First-principles data

Calculations on HfCu3O4 [P2/m] (at 1.5 GPa) with DFT (PBEsol) yield a net magnetic moment of 0.12 μB per atom.

With DFT (PBEsol), we obtain for NdNi₃C [Pm-3m] (at 3 gigapascals) a net magnetic moment of 0.48 μB per atom.

With DFT (r2SCAN), we obtain for MnBPO₅ [P3₁21] a net magnetic moment of 0.21 μB per atom.

With DFT (PBEsol), we obtain for MnFePd₃Ni₃ [Pmmm] ([010] axis strained uniaxially by +1.6%) a net magnetic moment of 1.22 μB per atom.

With DFT (PBE), we obtain for BiFe₂AlO₆ [R3] ((0001) biaxial strain, ε = -3%) a net magnetic moment of 0.00 μB per atom.

With DFT (PBEsol), we obtain for manganese monotelluride [Fm-3m] ((111) biaxial strain, ε = +0.5%) (remark: not the ground state) a net magnetic moment of 2.12 μB per atom.

With r2SCAN+rVV10, we obtain for CdCl2-type nickelous chloride ((0001) biaxial strain, ε = -1%) a net magnetic moment of 0.67 μB per atom.

Calculations on L10 CoPt (alternating spin-up and spin-down (100) planes) with DFT (PBE) yield a net magnetic moment of 0.00 μB per atom. Experiment gives CoPt (P4/mmm) a net moment of 1.2 μB/atom.

With AM05, we obtain for lanthanum iron oxide [P-3m1] a net magnetic moment of 1.00 μB per atom. Experimentally, LaFeO3 (orthorhombic perovskite, Pnma) has a saturation moment per atom of 0.0088 μB (single crystal, in a saturating field, weak ferromagnetic moment of canted antiferromagnet).

With DFT (PBEsol), we obtain for double perovskite barium nickel tungstate (+6.75% [110]/[001] shear strain) a net magnetic moment of 0.20 μB per atom.

Calculations on K₄CdMn₃F₁₂ [Cmmm] with DFT (r2SCAN) yield a net magnetic moment of 0.25 μB per atom.

Calculations on TiNbO₄ [P-4m2] (at 6 gigapascals) with DFT (PBEsol) yield a net magnetic moment of 0.15 μB per atom.

Calculations on Ni2CoPd [P-6m2] with PW91 yield a net magnetic moment of 0.84 μB per atom.

With DFT (r2SCAN), we obtain for rhombohedral neodymium aluminum oxide (remark: doubtful: the cell isn't fully relaxed) a net magnetic moment of 0.60 μB per atom.

With PBE+D3(BJ), we obtain for WVS₂Se₂ [P3m1] (at 1.5 gigapascals) a net magnetic moment of 0.13 μB per atom.

Calculations on AuNi4In3 [P-6m2] with DFT (PBEsol) yield a net magnetic moment of 0.21 μB per atom.

Calculations on Na₃LuV₂O₈ [P2₁/c] with PBE+U yield a net magnetic moment of 0.00 μB per atom.

With DFT (r2SCAN), we obtain for LuScFe₂O₆ [P1] a net magnetic moment of 0.00 μB per atom.

Calculations on Fe2CoNi [P4/mmm] with WC yield a net magnetic moment of 1.93 μB per atom.

With vdW-DF-cx, we obtain for Fe₂PtNi [Pmmm] a net magnetic moment of 1.62 μB per atom.

With AM05, we obtain for Sr₂CdOsO₆ [Fm-3m] a net magnetic moment of 0.20 μB per atom.

Calculations on iron monoxide [Fm-3m] (initial symmetry I4/mmm) with BLYP yield a net magnetic moment of 2.00 μB per atom.

Calculations on Cu2Mn3SbO8 [R-3m] with DFT (r2SCAN) yield a net magnetic moment of 0.86 μB per atom.

Calculations on RuCo₃Si₄ [R3] ((0001) biaxial strain, ε = +0.75%) with DFT (PBE) yield a net magnetic moment of 0.12 μB per atom.